C49 hafnium disilicide (Cmcm) | optB88-vdW | average DOS within approximately ±0.4 eV of the Fermi level 0.261 states/eV per atom
r-boron nitride, 2D sheet, 2 layers | DFT (LDA) (remark: doubtful) | ionization potential 6.06 eV
Al6SbPAs4 (Cm) | DFT (LDA) (remark: doubtful: it includes the strain energy of another functional's geometry) | alloy formation enthalpy from the Imm2 parent compounds Al3PAs2 and Al3SbAs2 8.717 meV/atom
BaFe2Al9 (P6/mmm) | MS2 (remark: doubtful) | average DOS within approximately ±0.4 eV of the Fermi level 0.507 states/eV per atom
PtPdSi2 (Pmc21) | DFT-PBEsol | lattice parameter a 3.537 Å | b-axis length 5.994 Å | lattice parameter c 5.546 Å | density ρ 10.10 g/cm3 | mean nearest-neighbor separation 2.424 Å | minimum nearest-neighbour distance 2.409 Å
gallium(II) sulfide (R-3m) | r²SCAN+D3(BJ) | volume 21.5 A^3/atom [lab value: GaS (P63/mmc): volume 21.57 Å³/atom (diffraction)]
ordered PtGe0.25Si0.75 (Pm) | PET-MAD-S 1.6 (machine-learned potential) | volume 15.5 A^3/atom
Hf2Al3 (Fdd2), (100) surface, 7.1 Å film | PET-OMat-S (machine-learned potential) | E_surf 1.72 J/m2
BaSrTiSnO6 (Pmmm) | rSCAN | directional harmonic mean hole mass ⟨1/m_h*⟩⁻¹ 1.143 mₑ
ordered Si0.5Ge0.5 (Iba2) | DFT-PBE | volume 20.1 A^3/atom
Li2CN2 (I4/mmm), (100) surface, 3.7 Å film | DFT-PBE | mean nearest-neighbor separation 1.536 Å | film thickness measured between the outermost atomic centers 1.659 Å | minimum nearest-neighbour distance 1.237 Å
Bi2Te2Se (R-3m), sheet, 2 layers | PET-MAD-S 1.6+D3(BJ) (machine-learned potential) | cleavage energy 0.35 J/m2